SrZrO3 in Pnma
functional: HSE06
calculated least direct gap: 5.34 eV

Ca2IrSi (0001) surface in R3m, no. 160
functional: RPA, on RPBE's structures
adsorption energy of CO in the RPA: -0.50 eV

NiV2O6 in C2/m
functional: r2SCAN+U
volume: 11 Å³/atom
observed: NiV2O6 (P-1): volume = 10.88 Å³/atom (diffraction)

ScGaO3 in Pnma, no. 62
functional: HSE06
calculated least direct gap: 6.22 eV